When InAu5Co4 (P4/mmm) (keeping the Co4Pt5In lattice) is calculated with PBEsol, the average DOS within approximately ±0.2 eV of the Fermi level is 1.050 states/eV per atom, the spin polarisation near the Fermi level is -69.45 % and the largest single-site spin moment (m_max) is 1.634 Bohr magnetons.

When barium titanium selenide (Pm-3m) is calculated with HSE06, the average DOS within approximately ±0.2 eV of the Fermi level is 0.137 states/eV per atom.

We ran HISS+SOC on NiZrSi3 (Cmmm) (pressure: 6 GPa) and found that its average DOS within approximately ±0.2 eV of the Fermi level is 0.156 states/eV per atom.

We ran r²SCAN+rVV10 on L10 NiPt (P4/mmm) (+4.5% shear strain between [001] and [100]) and found that its average DOS within approximately ±0.2 eV of the Fermi level is 0.994 states/eV per atom, its mean carrier speed at the Fermi energy is 4.118 10⁵ m/s, its spin polarisation near the Fermi level is -61.45 %, its largest single-site spin moment (m_max) is 0.936 Bohr magnetons, its E(ε) − E(0) is 11.85 meV atom⁻¹ and its shearing stress is 6.518 GPa. Experiment gives unstrained Ni0.5Pt0.5 (alloy, Fm-3m) an ordered moment of 0.28 μB (for Ni, magnetic diffuse neutron scattering).

We ran HSE06 on Mo3NbTa2 (R-3m) and found that its average DOS within approximately ±0.2 eV of the Fermi level is 0.475 states/eV per atom, its G_VRH is 85.43 GPa, its isotropic Young's modulus in the Voigt–Reuss–Hill (VRH) scheme is 229.2 GPa, its elastic tensor component C11 is 372.9 GPa, its elastic tensor component C12 is 196.5 GPa and its elastic tensor component C13 is 166.7 GPa.

We ran r2SCAN on V2NbGa2 (P4/mbm) (-2.4% uniaxial strain along [110], other dimensions held) and found that its average DOS within approximately ±0.2 eV of the Fermi level is 0.458 states/eV per atom, its E(ε) − E(0) is 8.748 meV atom⁻¹ and its σ (uniaxial, tension positive) is -8.086 GPa.

When Au2ScCaGe2 (P-3m1) is calculated with LDA, the average DOS within approximately ±0.2 eV of the Fermi level is 0.458 states/eV per atom.

When SnCuNa2Cl6 (R3) (pressure: 0.5 GPa) is calculated with WC, the average DOS within approximately ±0.2 eV of the Fermi level is 0.213 states/eV per atom.